Computed values

| Crystal | Symmetry | Case | Method | Remark | Volume [Å^3/atom] | experimental value |
|---|---|---|---|---|---|---|
| PbCdCs$_{2}$I$_{6}$ | Fm$\bar{3}$m, cubic | - | PBEsol+D3 | - | 43.6 | - |
| Ge2SSe3 | P3m1 | - | rev-vdW-DF2 | - | 22.6 | - |
| AlGa$_{3}$N$_{3}$Sb | P3m1, trigonal | - | PET-OMAD-S (machine-learned potential) | - | 14.5 | - |
| ZnZrF6 | Fm-3m | - | MACE-MPA-0 (machine-learned potential) | - | 17.2 | - |
| Mn$_{3}$Rb$_{4}$O$_{6}$ | P$\bar{1}$, triclinic | - | PBE+U | - | 21.0 | - |
| AlInGa2O6 | P-3m1 | - | DFT-PBE | - | 11.1 | - |
| ZrHfBiLiO$_{6}$ | F$\bar{4}$3m, cubic | at 9 GPa | DFT-r2SCAN | - | 13.0 | - |
| phenacite-type Ge$_{3}$N$_{4}$ | - | started as P63/m | DFT-PBEsol | - | 12.4 | - |
| Cr$_{4}$Mo$_{4}$CN$_{7}$ | P3m1, trigonal | - | DFT-PBE | doubtful | 9.1 | - |
| BAl$_{3}$N$_{4}$ | P3m1, trigonal | - | CHGNet 0.3.0 (machine-learned potential) | - | 9.5 | - |
| PdMo$_{3}$ | Pm$\bar{3}$m, cubic | - | SCAN | - | 15.2 | - |
| epsilon-CoSi | - | +2.4% biaxial strain in the (111) plane | DFT-r2SCAN | - | 11.0 | - |
| AlGaNAs | P3m1, trigonal | +2% biaxial strain in the (0001) plane | SevenNet-0 (machine-learned potential) | - | 17.6 | - |
| Zn$_{9}$Co$_{2}$K | P6/mmm, hexagonal | at 3 GPa | AM05 | doubtful: the cell's symmetry or starting geometry may have kept it from a lower structure | 15.6 | - |
| ordered Cs$_{0.25}$Rb$_{0.75}$H | Pm$\bar{3}$m, cubic | - | PET-OMat-S+D3(BJ) (machine-learned potential) | - | 27.7 | - |
| Li$_{3}$Sb | P4/mmm, tetragonal | - | PET-MAD-S 1.6 (machine-learned potential) | - | 19.0 | Li3Sb (Fm-3m): volume = 17.75 Å³/atom (diffraction) |